compound & symmetry & system & measured & method & remark & result \\
\hline
Bi$_3$SbTe$_6$ & R3m & keeping the Bi$_3$AsTe$_6$ lattice & - & HSE06 & - & calculated E$_g$ 0.65 eV \\
ordered In$_{0.8}$Ga$_{0.2}$As & I$\bar{4}$ & - & In0.8Ga0.2As (alloy, zinc blende, F-43m): band gap = 0.56 eV (film, 77 K, photoluminescence) & LDA & - & calculated E$_g$ 0.00 eV \\
BaFeLaMg$_2$ & P4/mmm & biaxial ε$_∥$ = +2%, (001) plane & - & PBEsol & - & average DOS within approximately ±0.2 eV of the Fermi level 0.940 states/eV per atom; E$_{strained}$ − E$_{unstrained}$ 4.516 meV per atom; average in-plane stress (σ$_{xx}$ + σ$_{yy}$)/2 (tensile > 0) 1.279 GPa \\
FeIrTaTi & F$\bar{4}$3m & - & - & LDA & - & V/N 14.2 A^3/atom \\
AuCdSb & P6$_3$mc & - & - & OFR2 & - & V/N 23.2 A^3/atom \\
ordered GaSb$_{0.5}$As$_{0.5}$ & P$\bar{6}$m2 & - & - & HSE06 & doubtful: it includes the strain energy of another functional's geometry & formation energy per atom 0.02 eV atom⁻¹ \\
PbPd$_4$Sc$_4$Sn & P4/mnc & - & - & r2SCAN & - & average DOS within approximately ±0.4 eV of the Fermi level 0.482 states/eV per atom; energy difference ΔE with respect to the P4/m ordered configuration 0.729 meV per atom \\
As$_3$I$_2$NaO$_4$ & Amm2 & P = 8 GPa & - & r2SCAN & - & electron effective mass 0.34 mₑ \\
Ir$_2$NSb$_3$ & P2$_1$ & - & - & r2SCAN & doubtful: the result may have an error that comes from the set-up or the analysis & first-shell ⟨d⟩ at the Sb site 2.645 angstrom \\
Ag$_3$Ta$_5$ & C2/m & biaxial ε$_∥$ = +0.8%, (010) plane & - & r2SCAN & - & unit cell dimension a 10.24 angstrom; b 4.670 angstrom; cell parameter along the c axis 6.502 angstrom; ρ 14.23 g cm⁻³; mean nearest-neighbor separation 2.709 angstrom; minimum distance from Ta to its nearest neighbors 2.656 angstrom \\
CrH$_6$InSn & P$\bar{6}$m2 & - & - & LDA & doubtful: it includes the strain energy of another functional's geometry & formation energy per atom 0.17 eV atom⁻¹ \\
AuInSe$_3$Zn & Cc & P1 configuration, 71% heteroatomic pairs & - & PBEsol & - & energy difference ΔE with respect to the Cm ordered configuration -0.262 meV per atom \\